First-principles data

## cubic antiperovskite Ca3SnO, -0.75% isotropic strain within the (111) plane
r2SCAN results
remark: without LO-TO splitting
highest Γ-point phonon frequency: 305 1/cm

## MoHgInF6 (P312, No. 149), keeping the MoZnInF6 lattice
PET-OMat-S (machine-learned potential) results
remark: without LO-TO splitting
highest Γ-point phonon frequency: 456 1/cm

## Mo6RhCu (Pm-3)
PBEsol results
remark: without LO-TO splitting
highest Γ-point phonon frequency: 275 1/cm

## Ca4Al6O13 (I-43m, No. 217)
PBEsol results
remark: without LO-TO splitting
highest Γ-point phonon frequency: 840 1/cm

## MgGe2O5 (Cmcm, No. 63)
PBEsol results
remark: without LO-TO splitting
highest Γ-point phonon frequency: 838 1/cm

## SiSn (P-6m2, No. 187)
r2SCAN results
remark: without LO-TO splitting
highest Γ-point phonon frequency: 442 1/cm

## AgCu2VSe4 (P-42m, No. 111)
PBEsol results
remark: without LO-TO splitting
highest Γ-point phonon frequency: 338 1/cm

## tetragonal perovskite KNbO3, +2% [001] uniaxial strain
LDA results
remark: without LO-TO splitting
highest Γ-point phonon frequency: 594 1/cm
expt.: unstrained KNbO3 (orthorhombic perovskite, Amm2): highest zone-centre phonon 602 cm⁻¹ (ceramic, 300 K, Raman scattering)

## NaPSSe2 (Immm, No. 71)
PET-OMAD-S (machine-learned potential) results
remark: without LO-TO splitting
highest Γ-point phonon frequency: 511 1/cm

## GaAl2BN4 (I-4, No. 82), at 8 GPa
r2SCAN results
remark: without LO-TO splitting
highest Γ-point phonon frequency: 842 1/cm

## cubic antiperovskite Ni3CuN
SOGGA11 results
remark: without LO-TO splitting
highest Γ-point phonon frequency: 521 1/cm

## LaMo2Si2C (P4/mmm, No. 123), +2.4% strain along the [110] axis, no transverse cell relaxation
PET-OMAD-S (machine-learned potential) results
remark: without LO-TO splitting
highest Γ-point phonon frequency: 543 1/cm